| Formula | Symmetry | expt. | Theory | Bulk modulus [GPa] |
|---|---|---|---|---|
| NiGeTe | Pca21 | - | r²SCAN | 98 |
| Al14Zn3Ta2Ge | I4/mmm | - | r²SCAN | 105 |
| InRbTe2 | I4/mcm | - | r2SCAN+rVV10 | 21 |
| Bi2SiTe4 | R-3m | - | r2SCAN+rVV10 | 32 |
| Cu3VSe4 | P-43m | - | r²SCAN | 40 |
| PtPd2Cu3O6 | Pmna | - | r²SCAN | 177 |
| NdPrTe2 | P4/mmm | - | r2SCAN+rVV10 | 64 |
| SrCa3O4 | Pm-3m | - | r²SCAN | 110 |
| Be7B3 | Im-3m | - | r²SCAN | 153 |
| YGdO2Se | P3m1 | - | r²SCAN | 115 |
| Ca3AuN | Pm-3m | - | PBEsol | 60 |
| alpha-zinc orthovanadate | - | bulk modulus = 115 GPa (powder, high-pressure XRD to 15 GPa) | r²SCAN | 131 |